Computed values

According to r2SCAN, Y5Nb2O12 [C2/m] (-2% biaxial strain in the (001) plane) has a calculated band gap of 0.00 eV. At the LDA level, tetragonal CoPd2Ni2 [I4mm, #107] shows a calculated band gap of 0.00 eV. According to LAK, Mg2Hg2Zn3CdS8 [Pm] has a calculated band gap of 1.68 eV. At the HISS level, rhombohedral NbCo [R-3m, #166] shows a calculated band gap of 0.00 eV. According to HSE06, Ni2CuSn [P4/mmm] has a calculated band gap of 0.00 eV. According to M06-2X, PbMgSe2 [R-3m] (P-1 order with 50% unlike pairs) has a calculated band gap of 3.59 eV. At the HSE06 level, cubic AuGeSb [F-43m, #216] (+1% uniaxial strain along [110]) shows a calculated band gap of 0.00 eV. At the vdW-DF2 level, rhombohedral Ga5Al2P3Sb4 [R3m, #160] (+2% biaxial strain in the (0001) plane) shows a calculated band gap of 0.00 eV. At the GW (G₀W₀@r2SCAN) level, cubic K3SF [Pm-3m, #221] shows a calculated band gap of 4.61 eV. According to evGW0@r2SCAN, orthorhombic Sr2Al2O5 [Immm, #71] has a calculated band gap of 4.91 eV. At the HSE06+D3 level, fcc Ar shows a calculated band gap of 10.20 eV. Measurements on it find an optical gap of 12.06 eV (n=1 exciton in vacuum-ultraviolet absorption). According to r2SCAN, rhombohedral Ga4C3 [R-3m, #166] (on the lattice of Al4C3) has a calculated band gap of 0.98 eV. At the HSE06+D3(BJ) level, trigonal HfTaSe4 [P-3m1, #164] (on the lattice of TaPtSe4) shows a calculated band gap of 0.00 eV. At the MGGAC level, Sr2Pb4I11Br [Pm] shows a calculated band gap of 3.11 eV. According to GW (G₀W₀@r2SCAN), Pb3SrTa2Se9 [P-3m1] has a calculated band gap of 0.73 eV. At the HSE06 level, MoWSi4 [P4/nmm] shows a calculated band gap of 0.00 eV.